First-principles data

crystal	space group	measured	functional	remark	result
Ti2AlC	R3m	Ti2AlC (211 MAX phase, P63/mmc): density 4.1 g/cm³	r2SCAN	-	crystal density 4.033 g cm⁻³; average nearest-neighbor distance ⟨d_NN⟩ 2.297 Å; unit cell dimension a 3.050 Å; c-axis lattice parameter 20.66 Å; minimum pair distance r_min around Al sites 2.894 Å
Sc2In2YN5	C2/m, No. 12	-	r2SCAN	-	crystal density 6.337 g cm⁻³; average nearest-neighbor distance ⟨d_NN⟩ 2.271 Å; unit cell dimension a 10.76 Å; lattice parameter b 3.301 Å; c-axis lattice parameter 8.064 Å; angle β between the conventional lattice vectors a and c 118.9 °
TiNbMoSi	P4mm, No. 99	-	r2SCAN	-	crystal density 7.017 g cm⁻³; average nearest-neighbor distance ⟨d_NN⟩ 2.728 Å; unit cell dimension a 3.313 Å; c-axis lattice parameter 5.710 Å; mean bond length between the Si site and its 14 nearest neighbours 2.912 Å
Cu3In	Pm-3m, No. 221	-	r2SCAN	-	crystal density 9.168 g cm⁻³; average nearest-neighbor distance ⟨d_NN⟩ 2.694 Å; unit cell dimension a 3.810 Å; mean bond length between the In site and its 12 nearest neighbours 2.694 Å
TaHfWMo	P4mm	-	r2SCAN	-	crystal density 15.18 g cm⁻³; average nearest-neighbor distance ⟨d_NN⟩ 2.805 Å; unit cell dimension a 3.252 Å; c-axis lattice parameter 6.614 Å; mean bond length between the Hf site and its 8 nearest neighbours 2.884 Å
Na2InAlSe4	I-4, No. 82	-	HSE06	-	crystal density 3.661 g cm⁻³; average nearest-neighbor distance ⟨d_NN⟩ 2.543 Å; unit cell dimension a 6.635 Å; c-axis lattice parameter 10.38 Å; mean bond length between the Na site and its 4 nearest neighbours 2.898 Å
CaScSe2	P4/mmm, No. 123	-	r2SCAN	-	crystal density 4.409 g cm⁻³; average nearest-neighbor distance ⟨d_NN⟩ 2.838 Å; unit cell dimension a 4.014 Å; c-axis lattice parameter 5.679 Å; mean bond length between the Sc site and its 6 nearest neighbours 2.839 Å
RbNS3	R3m, No. 160	-	r2SCAN	-	crystal density 2.482 g cm⁻³; average nearest-neighbor distance ⟨d_NN⟩ 2.013 Å; unit cell dimension a 6.861 Å; c-axis lattice parameter 9.632 Å; mean bond length between the Rb site and its 16 nearest neighbours 3.665 Å
La6InPb3	Pmm2, No. 25	-	PBEsol	-	crystal density 8.071 g cm⁻³; average nearest-neighbor distance ⟨d_NN⟩ 3.249 Å; unit cell dimension a 5.002 Å; mean bond length between the Pb site and its 9 nearest neighbours 3.352 Å
TiRuAuSn	I-4m2, No. 119	-	PBEsol	-	crystal density 11.87 g cm⁻³; average nearest-neighbor distance ⟨d_NN⟩ 2.830 Å; unit cell dimension a 4.057 Å; c-axis lattice parameter 7.895 Å; mean bond length between the Au site and its 12 nearest neighbours 2.843 Å
Mg2SeTe	R-3m	-	r2SCAN	-	crystal density 4.536 g cm⁻³; average nearest-neighbor distance ⟨d_NN⟩ 2.828 Å; unit cell dimension a 4.041 Å; c-axis lattice parameter 19.82 Å; mean bond length between the Mg site and its 6 nearest neighbours 2.860 Å
Sr2PtAuZn2Si4	C222, No. 21	-	r2SCAN	-	crystal density 7.164 g cm⁻³; average nearest-neighbor distance ⟨d_NN⟩ 2.624 Å; unit cell dimension a 6.022 Å; lattice parameter b 10.35 Å; c-axis lattice parameter 6.025 Å; average distance d_avg from Au to the 4 nearest atoms 2.600 Å
Au2As	Fm-3m, No. 225	-	r2SCAN	-	crystal density 12.84 g cm⁻³; average nearest-neighbor distance ⟨d_NN⟩ 2.701 Å; unit cell dimension a 6.237 Å; mean bond length between the Au site and its 4 nearest neighbours 2.701 Å
Mg4SiGeO8	F-43m, No. 216	-	r2SCAN	-	crystal density 3.999 g cm⁻³; average nearest-neighbor distance ⟨d_NN⟩ 1.812 Å; unit cell dimension a 8.150 Å; average distance d_avg from Si to the 4 nearest atoms 1.675 Å; average distance d_avg from Ge to the 4 nearest atoms 1.774 Å
HfCuNiAl	P63mc, No. 186	-	r2SCAN	-	crystal density 9.333 g cm⁻³; average nearest-neighbor distance ⟨d_NN⟩ 2.512 Å; unit cell dimension a 4.123 Å; c-axis lattice parameter 7.921 Å; mean bond length between the Cu site and its 11 nearest neighbours 2.649 Å
chalcopyrite CdGeAs2	I-42d	density 5.61 g/cm³ (298 K, pycnometry), a = 5.943, c = 11.217 Å (chalcopyrite, 298 K)	r2SCAN	-	crystal density 5.503 g cm⁻³; average nearest-neighbor distance ⟨d_NN⟩ 2.496 Å; unit cell dimension a 5.981 Å; c-axis lattice parameter 11.30 Å; average distance d_avg from As to the 4 nearest atoms 2.547 Å
Cd5OSe4	I-4m2, No. 119	-	HSE06	-	crystal density 5.770 g cm⁻³; average nearest-neighbor distance ⟨d_NN⟩ 2.534 Å; unit cell dimension a 4.238 Å; c-axis lattice parameter 28.65 Å; mean bond length between the Se site and its 4 nearest neighbours 2.644 Å
CrTi2SiC4	P3m1, No. 156	-	r2SCAN	-	crystal density 3.916 g cm⁻³; average nearest-neighbor distance ⟨d_NN⟩ 1.942 Å; unit cell dimension a 3.243 Å; c-axis lattice parameter 10.42 Å; mean bond length between the Cr site and its 4 nearest neighbours 1.957 Å
SnTeSe	Pmn21, No. 31	-	r2SCAN	-	crystal density 5.645 g cm⁻³; average nearest-neighbor distance ⟨d_NN⟩ 2.705 Å; unit cell dimension a 4.385 Å; lattice parameter b 6.429 Å; c-axis lattice parameter 6.789 Å; mean bond length between the Sn site and its 6 nearest neighbours 3.079 Å
Ca2Y2AgAuSe2Te4	Amm2, No. 38	-	r2SCAN	-	crystal density 6.178 g cm⁻³; average nearest-neighbor distance ⟨d_NN⟩ 2.803 Å; unit cell dimension a 10.78 Å; lattice parameter b 4.286 Å; c-axis lattice parameter 14.33 Å; mean bond length between the Ca site and its 2 nearest neighbours 3.028 Å
RbKS6	C2/m	-	r2SCAN	-	crystal density 2.306 g cm⁻³; average nearest-neighbor distance ⟨d_NN⟩ 2.283 Å; unit cell dimension a 8.978 Å; lattice parameter b 6.216 Å; c-axis lattice parameter 8.210 Å; angle β between the conventional lattice vectors a and c 95.09 °
SnGeTiO6	P312, No. 149	-	HSE06	-	crystal density 5.952 g cm⁻³; average nearest-neighbor distance ⟨d_NN⟩ 1.916 Å; unit cell dimension a 4.934 Å; c-axis lattice parameter 4.435 Å; mean bond length between the Ti site and its 6 nearest neighbours 1.938 Å
LaAl2Ge2	P-3m1, No. 164	a = 4.297, c = 7.013 Å (powder, X-ray diffraction)	r2SCAN	-	crystal density 4.993 g cm⁻³; average nearest-neighbor distance ⟨d_NN⟩ 2.674 Å; unit cell dimension a 4.289 Å; c-axis lattice parameter 7.060 Å; mean bond length between the La site and its 6 nearest neighbours 3.138 Å
Ca2ZrMnO6	Fm-3m, No. 225	-	HSE06	not the ground state	crystal density 4.522 g cm⁻³; average nearest-neighbor distance ⟨d_NN⟩ 2.058 Å; unit cell dimension a 7.794 Å; mean bond length between the Ca site and its 12 nearest neighbours 2.757 Å
Ti3CuB4	Pmmm	-	r2SCAN	-	crystal density 5.245 g cm⁻³; average nearest-neighbor distance ⟨d_NN⟩ 2.032 Å; unit cell dimension a 3.013 Å; lattice parameter b 3.277 Å; c-axis lattice parameter 8.026 Å; mean bond length between the Cu site and its 2 nearest neighbours 2.232 Å
Sn5Ge2Pb3	Imm2	-	r2SCAN	-	crystal density 6.532 g cm⁻³; average nearest-neighbor distance ⟨d_NN⟩ 2.790 Å; unit cell dimension a 4.575 Å; lattice parameter b 4.579 Å; c-axis lattice parameter 33.02 Å; mean bond length between the Pb site and its 4 nearest neighbours 2.941 Å
Li3VSe2Te2	Cmm2	-	HSE06	-	crystal density 3.099 g cm⁻³; average nearest-neighbor distance ⟨d_NN⟩ 2.432 Å; unit cell dimension a 8.626 Å; c-axis lattice parameter 6.396 Å; mean bond length between the V site and its 4 nearest neighbours 2.380 Å
CaMgZn2Al2	P-3m1, No. 164	-	r2SCAN	-	crystal density 3.479 g cm⁻³; average nearest-neighbor distance ⟨d_NN⟩ 2.726 Å; unit cell dimension a 4.396 Å; c-axis lattice parameter 7.106 Å; mean bond length between the Ca site and its 14 nearest neighbours 3.301 Å
CsNaPdH2	R3m, No. 160	-	HSE06	-	crystal density 3.299 g cm⁻³; average nearest-neighbor distance ⟨d_NN⟩ 2.027 Å; unit cell dimension a 5.203 Å; c-axis lattice parameter 17.02 Å; mean bond length between the Na site and its 7 nearest neighbours 3.079 Å
InGa2AlAs4	Amm2, No. 38	-	r2SCAN	-	crystal density 4.989 g cm⁻³; average nearest-neighbor distance ⟨d_NN⟩ 2.477 Å; unit cell dimension a 4.084 Å; lattice parameter b 8.171 Å; c-axis lattice parameter 11.59 Å; mean bond length between the As site and its 4 nearest neighbours 2.505 Å
Na2ZnSiTe4	I-4, No. 82	-	r2SCAN	-	crystal density 4.106 g cm⁻³; average nearest-neighbor distance ⟨d_NN⟩ 2.691 Å; unit cell dimension a 7.161 Å; c-axis lattice parameter 10.25 Å; mean bond length between the Te site and its 2 nearest neighbours 2.580 Å
W2Cr3Fe	Amm2	-	r2SCAN	-	crystal density 12.33 g cm⁻³; average nearest-neighbor distance ⟨d_NN⟩ 2.535 Å; unit cell dimension a 4.206 Å; lattice parameter b 4.220 Å; c-axis lattice parameter 8.796 Å; mean bond length between the Fe site and its 14 nearest neighbours 2.735 Å